DFT results

Q: What does DFT (LDA) give for an AlSb(100) slab (Cmcm, no. 63) (t_film = 8.2 Å) (remark: doubtful: it includes the strain energy of another functional's geometry)?
A: The surface energy is 0.69 J/m2.

Task: estimate the DFT (PBE) result for a Ni3Al2Sb2(010) slab (Cm, no. 8) (t_film = 7.9 Å).
Answer: mean nearest-neighbor separation 2.467 Å, film thickness measured between the outermost atomic centers 6.471 Å and minimum nearest-neighbour distance 2.385 Å

Task: estimate the DFT (PBE) result for a neutral vacant Ta site (Va_Ta) in TaMoN2 (P63/mmc, no. 194) (32-atom supercell).
Answer: DOS near EF (about ±0.4 eV) 0.362 states/eV per atom

Q: What does DFT (PBEsol) give for a Bi substitutional on Zr (Bi_Zr) in K2NiF4-type Ba2ZrO4 (site fraction 1/5)?
A: The calculated widest band gap in the vicinity of the Fermi level is 1.669 eV and the calculated energy of the lowest unoccupied state relative to the highest occupied state is 0.311 eV.

Q: What does WC give for a Cu2Zn(100) slab (I4/mmm, no. 139) (t_film = 5.3 Å)?
A: The calculated bandgap is 0.00 eV.

Task: estimate the DFT (PBEsol) result for a HfGeO4(100) slab (I-4m2, no. 119) (t_film = 5.7 Å).
Answer: IP 6.43 eV

Q: What does HSE06@PBE give for a nanosheet of Ge2Bi3SbTe8 (Pm, no. 6) (1L)?
A: The calculated Eg^dir is 1.352 eV.

Task: estimate the revPBE+D3(BJ) result for a β-Ga2O3(100) slab (t_film = 6.1 Å).
Answer: electron affinity 4.94 eV
Experimentally, it has an electron affinity of 4 eV (single crystal, (100) face, photoemission spectroscopy).

Task: estimate the DFT (r2SCAN) result for the (11-20) surface of SnSi2Ge3 (P3m1) (4.1 Å film, hydrogen-capped).
Answer: IP 5.18 eV

Task: estimate the DFT (PBEsol) result for neutral interstitial P (P_i) in GaAl5P3As3 (P3m1, no. 156) (48-atom supercell, referenced to the pure elements) (remark: doubtful: it includes the strain energy of another functional's geometry).
Answer: formation energy 3.09 eV

Task: estimate the DFT (r2SCAN) result for a Cd substitutional on Al (Cd_Al) (site 2 of 4) in TiTaAl4 (Amm2, no. 38) (site fraction 1/24).
Answer: DOS near EF (about ±0.4 eV) 0.390 states/eV per atom

Q: What does DFT (LDA) give for Cl substituting for S (site 1 of 3) in NbSnS3Se (P3m1) (16.7% Cl)?
A: The DOS near EF (about ±0.4 eV) is 0.391 states/eV per atom.